Computed values

## Bi1 Ca2 Na1 O1 (No. 123)
SOGGA results
remark: without LO-TO splitting
top zone-centre optical mode: 335 cm-1

## In1 Sn1 (No. 123), at 4 gigapascals
optB88-vdW results
N(E) within ~0.2 eV of E_F: 0.516 states/eV per atom
⟨v_F⟩: 11.23 10⁵ m/s

## LiB (P63/mmc), on the lattice of IrB
HSEsol results
wavenumber of the lowest-lying optical phonon at the Brillouin zone centre (negative if imaginary): -494.1 cm-1

## Al5 As4 Ga2 Sb3 (No. 160)
r2SCAN results
wavenumber of the lowest-lying optical phonon at the Brillouin zone centre (negative if imaginary): 33.30 cm-1

## ZnS (P42/mnm)
AM05 results
cell volume per atom: 20.8 Å³/atom
measured: ZnS (16-layer polytype, P63mc): volume 19.78 Å³/atom (diffraction)

## NbNi2Sn (Fm-3m)
PET-OMat-S (machine-learned potential) results
wavenumber of the lowest-lying optical phonon at the Brillouin zone centre (negative if imaginary): 119.9 cm-1

## Sc3InAl2N6 (P-3m1)
PET-OMAD-S (machine-learned potential) results
elastic stiffness c44: 109.0 GPa
Poisson's ratio ν_H in the Hill approximation: 0.254
polycrystalline longitudinal elastic wave velocity v_l: 8.676 km s⁻¹
transverse acoustic velocity v_T in polycrystalline form: 4.985 km s⁻¹
Debye temperature (elastic): 754.3 K

## ordered BaZn1.5Cd0.5O3 (No. 5)
AM05 results
calculated E_g^dir: 1.217 eV

## CaS2 (C2/c)
r2SCAN results
remark: without LO-TO splitting
top zone-centre optical mode: 454 cm-1

## ordered Mg0.2Hg0.8S0.8Se0.2 (No. 160), biaxially strained by +1.6% in the (0001) plane
HSE06 results
calculated band-gap energy: 0.73 eV

## Hf1 N3 Nb1 Zr1 (No. 156), biaxially strained by -0.75% in the (0001) plane
optPBE-vdW results
N(E) within ~0.2 eV of E_F: 0.359 states/eV per atom
total energy per atom referenced to zero strain: 1.858 meV atom⁻¹
average of the two in-plane principal stresses (tension taken as positive): -3.274 GPa

## La2 O6 Sc1 Y1 (No. 146)
r2SCAN results
one-third of the trace of the high-frequency dielectric tensor: 4.227
n_∞ (orientational average): 2.056
birefringence (n_e − n_o): -0.047